At the GGA-PBE level, chalcopyrite ZnGeSb<sub>2</sub> shows a V/N of 29.6 Å^3/atom.

At the PBE+U level, CrLiNa<sub>2</sub>O<sub>3</sub> (space group P4<sub>2</sub>/mnm) shows a V/N of 13.3 Å^3/atom.

According to r²SCAN, Pd<sub>3</sub>PtGe<sub>2</sub>Si<sub>2</sub> (space group Pm) has a V/N of 15.6 Å^3/atom.

According to GGA-PBE, Rb2MnTe2 (space group Ibam) (-2.25% biaxial strain in the (001) plane) has a V/N of 39.6 Å^3/atom. In experiments on unstrained Rb2MnTe2 (Ibam), the volume is 39.08 Å³/atom (diffraction).

At the GGA-PBE level, ordered W<sub>0.5</sub>Mo<sub>0.5</sub>N (space group Cc) (-3% (001) biaxial strain) shows a V/N of 9.8 Å^3/atom.

According to GGA-PBE, Cu<sub>2</sub>Ru (space group I4/mmm) has a V/N of 12.7 Å^3/atom.

At the GGA-PBEsol level, CrTiC<sub>2</sub> (space group R-3m) (-2.4% [0001] uniaxial strain) shows a V/N of 8.8 Å^3/atom.

According to GGA-PBEsol, VZr (space group Cmmm) has a V/N of 17.3 Å^3/atom.

At the SCAN level, NbTaCN (space group P4/mmm) (+1.5% [001] uniaxial strain) shows a V/N of 11.1 Å^3/atom.

According to PET-MAD-S 1.6 (machine-learned potential), Ge3Si3N8 (space group Pm) has a V/N of 11.3 Å^3/atom.

At the rev-vdW-DF2 level, ordered W<sub>0.5</sub>Mo<sub>0.5</sub>Se<sub>2</sub> (space group P-6m2) shows a V/N of 20.6 Å^3/atom.

According to SevenNet-l3i5 (machine-learned potential), NiCoIrSi<sub>6</sub> (space group I4mm) has a V/N of 13.8 Å^3/atom.

At the GGA-PBE level, ZrTiSi<sub>2</sub>O<sub>8</sub> (space group I-4) shows a V/N of 9.6 Å^3/atom.

At the SevenNet-l3i5 (machine-learned potential) level, AlInAu (space group F-43m) shows a V/N of 21.8 Å^3/atom.

At the LDA level, La2SSe2 (space group P-6m2) shows a V/N of 33.0 Å^3/atom.

At the PBE+D3(BJ) level, ZnO (space group P42/mnm) shows a V/N of 12.8 Å^3/atom. Measurements on ZnO (P63mc) find a volume of 11.80 Å³/atom (diffraction).

According to GGA-PBE, SnTaBa<sub>2</sub>O<sub>6</sub> (space group P4/mmm) has a V/N of 15.0 Å^3/atom.

According to revPBE, L12 SnPd<sub>3</sub> (space group Pm-3m) has a V/N of 16.8 Å^3/atom. As measured, it has a volume of 15.61 Å³/atom (diffraction).

According to rev-vdW-DF2, WReSe3Te (space group P3m1) has a V/N of 21.9 Å^3/atom.

According to GGA-PBEsol, ScCsCl<sub>4</sub> (space group P4<sub>2</sub>/nmc) has a V/N of 37.2 Å^3/atom.

At the GGA-PBEsol level, HfTaSi2 (space group Pmmm) shows a V/N of 16.2 Å^3/atom.

At the LDA level, Al<sub>2</sub>NP (space group P3m1) (-0.5% (0001) biaxial strain) shows a V/N of 14.5 Å^3/atom.

According to PET-MAD-S 1.6 (machine-learned potential), CuMgP (space group Pnma) has a V/N of 14.7 Å^3/atom.

According to GGA-PBE, Pb<sub>2</sub>Si<sub>4</sub>CGe<sub>5</sub> (space group P3m1) has a V/N of 22.9 Å^3/atom.

At the PET-OMat-S (machine-learned potential) level, Sn<sub>2</sub>InPd (space group P-3m1) (+2.4% (10-10) biaxial strain) shows a V/N of 25.3 Å^3/atom.

According to GGA-PBE, SnAg<sub>2</sub>MgSe<sub>4</sub> (space group C2/m) has a V/N of 22.5 Å^3/atom.

According to GGA-PBE, BaCaTi2O6 (space group Amm2) ((001) biaxial strain, ε = +1%) has a V/N of 12.8 Å^3/atom.

At the PET-MAD-S 1.6 (machine-learned potential) level, wurtzite InSb (-1% (10-10) biaxial strain) shows a V/N of 34.6 Å^3/atom. Experiment gives unstrained InSb (F-43m) a volume of 33.85 Å³/atom (diffraction).

According to SevenNet-0 (machine-learned potential), Co<sub>7</sub>PtSi<sub>4</sub> (space group Pmm2) has a V/N of 11.3 Å^3/atom.

According to PBE+U, CoTmRbF<sub>6</sub> (space group Imma) has a V/N of 18.9 Å^3/atom.

According to GGA-PBEsol, BaSrHfPbO6 (space group Pmm2) has a V/N of 14.7 Å^3/atom.

According to GGA-PBE, Ga<sub>2</sub>NbTi (space group Pmmm) (-0.75% (001) biaxial strain) has a V/N of 16.1 Å^3/atom.